Simulation summary

formula	symmetry	theory	remark	result	measured
Y3AlO6	Cmc2_1, orthorhombic	HSE06	-	calculated least direct gap 6.22 eV	-
BaGe6N8	Imm2	HSE06	-	calculated least direct gap 4.56 eV	-
PaCF	R-3m, rhombohedral	HSE06	-	calculated least direct gap 1.41 eV	-
CsBa2Ga2F11	I4/mmm, tetragonal	HSE06	-	calculated least direct gap 8.72 eV; calculated band gap with spin-orbit coupling 8.58 eV	-
Mg4ZnSe5	R3m, rhombohedral	r2SCANh	-	calculated least direct gap 3.13 eV; density 3.63 g/cm³; energy above competing phases 14 meV/atom	-
pyrochlore Dy2Sn2O7	-	HSE06	4f levels left out	calculated least direct gap 4.60 eV	-
Sr2SnO4	Cmce, orthorhombic	HSE06	-	calculated least direct gap 4.72 eV	optical gap 4.6 eV (roughly, at an unstated temperature, by optical absorption)
SrAg2Se2	P-3m1, trigonal	HSE06	-	calculated least direct gap 1.47 eV	-
CsK(OH)2	I4/mcm, tetragonal	HSE06	-	calculated least direct gap 5.47 eV	-
KMgAs	P4/nmm, tetragonal	HSE06	-	calculated least direct gap 2.06 eV	-
TlAuS2	P4/mbm, tetragonal	HSE06	-	calculated least direct gap 1.43 eV; density 7.47 g/cm³; energy above competing phases 45 meV/atom	-
chalcopyrite ZnSiAs2	-	HSE06	-	calculated least direct gap 1.77 eV; calculated band gap with spin-orbit coupling 1.70 eV	smallest direct gap 2.13 eV (300 K, A transition, electroreflectance), band gap 1.7 eV (chalcopyrite, 298 K)
Ca2P2O7·2H2O	P-1	HSE06	-	calculated least direct gap 7.24 eV	-
Mg4VO5	I4/m	r2SCAN+U	-	calculated least direct gap 2.55 eV	-
Cd2ZnTe3	Cc, monoclinic	HSE06	-	calculated least direct gap 1.76 eV	-
K2PtAs2	Cmcm, orthorhombic	r2SCANh	-	calculated least direct gap 1.07 eV; calculated band gap with spin-orbit coupling 1.06 eV; density 4.99 g/cm³; energy above competing phases -13 meV/atom	-